Calculations on Pt2BaO6 (space group P-31m, #162) with r2SCAN meta-GGA yield a largest atomic moment of 0.31 μB, a magnetisation of 0.00 T, a size of the spin polarisation at Fermi level of 0.00 % and a lead of parallel spins over the best other order of -6 meV per magnetic atom.

Calculations on W3CuY4Ba8O24 (space group I4/mmm, #139) with r2SCAN+U yield a largest atomic moment of 0.71 μB, a magnetisation of 0.00 T and a lead of parallel spins over the best other order of -8 meV per magnetic atom.

Calculations on chromium arsenide (CrAs) (space group P6_3/mmc, #194) with r2SCAN meta-GGA yield a largest atomic moment of 2.84 μB, a magnetisation of 0.00 T, a size of the spin polarisation at Fermi level of 0.00 % and a lead of parallel spins over the best other order of -26 meV per magnetic atom. When CrAs (orthorhombic MnP-type, Pnma) is measured, the ordered moment is 1.7 μB (powder, for Cr, neutron diffraction). When CrAs (zincblende, F-43m) is measured, the saturation magnetisation is 0.704 T.

Calculations on Li5Cu2Fe5O12 (space group C2) with r2SCAN+U+rVV10 yield a largest atomic moment of 3.97 μB, a magnetisation of 0.00 T and a lead of parallel spins over the best other order of -57 meV per magnetic atom.

With r2SCAN meta-GGA, we obtain for AlV6Ge (space group Pm-3, #200) (remark: the magnetic order is undecided) a largest atomic moment of 0.29 μB, a magnetisation of 0.26 T, a size of the spin polarisation at Fermi level of 25 % and a lead of parallel spins over the best other order of 0.0 meV per magnetic atom.

Calculations on α-bismuth ferrite with HSE06 hybrid DFT yield a largest atomic moment of 3.93 μB, a magnetisation of 0.00 T and a lead of parallel spins over the best other order of -188 meV per magnetic atom. Measurements on it find an ordered moment of 3.8 μB (for Fe, approximate). Measurements on BiFeO3 (rhombohedral, R3c) find a saturation magnetisation of 0.00616 T (film, weak ferromagnetism, from M-H loop).

Calculations on Mn5B6 (space group Cmmm) with r2SCAN meta-GGA yield a largest atomic moment of 2.43 μB, a magnetisation of 1.46 T, a size of the spin polarisation at Fermi level of 23 % and a lead of parallel spins over the best other order of 8 meV per magnetic atom.

Calculations on Y3Si2 (space group P4/mbm, #127) with r2SCAN+rVV10 (remark: the magnetic order is undecided) yield a largest atomic moment of 0.12 μB, a magnetisation of 0.07 T and a size of the spin polarisation at Fermi level of 14 %.

With r2SCAN+rVV10, we obtain for LiCrBr4 (space group P2/m) (remark: the magnetic order is undecided) a largest atomic moment of 2.85 μB, a magnetisation of 0.24 T and a lead of parallel spins over the best other order of 0.0 meV per magnetic atom.

Calculations on VZrKF7 (space group Pnna, #52) with r2SCAN+U (remark: the magnetic order is undecided) yield a largest atomic moment of 2.28 μB, a magnetisation of 0.25 T and a lead of parallel spins over the best other order of 0.0 meV per magnetic atom.

With r2SCAN meta-GGA, we obtain for RhCa2BaO5 (space group Immm, #71) a largest atomic moment of 0.41 μB, a magnetisation of 0.00 T and a lead of parallel spins over the best other order of -8 meV per magnetic atom.

Calculations on In8Co (space group P4/nbm, #125) with r2SCAN meta-GGA (remark: the magnetic order is undecided) yield a largest atomic moment of 1.09 μB, a magnetisation of 0.05 T, a size of the spin polarisation at Fermi level of 11 % and a lead of parallel spins over the best other order of 1 meV per magnetic atom.

With r2SCAN meta-GGA, we obtain for GaY3O (space group Pnma, #62) a largest atomic moment of 0.20 μB, a magnetisation of 0.22 T and a size of the spin polarisation at Fermi level of 66 %.

Calculations on TaV3Ga2C2 (space group P3m1) with r2SCAN meta-GGA (remark: the magnetic order is undecided) yield a largest atomic moment of 0.20 μB, a magnetisation of 0.03 T, a size of the spin polarisation at Fermi level of 1 % and a lead of parallel spins over the best other order of 1 meV per magnetic atom.

With r2SCAN meta-GGA, we obtain for Ir3NiO6 (space group P2/m, #10) a largest atomic moment of 1.57 μB, a magnetisation of 0.17 T, a size of the spin polarisation at Fermi level of 50 % and a lead of parallel spins over the best other order of 12 meV per magnetic atom.

Calculations on FeMn3 (space group Immm, #71) with r2SCAN+rVV10 yield a largest atomic moment of 3.25 μB, a magnetisation of 0.00 T and a size of the spin polarisation at Fermi level of 0.00 %.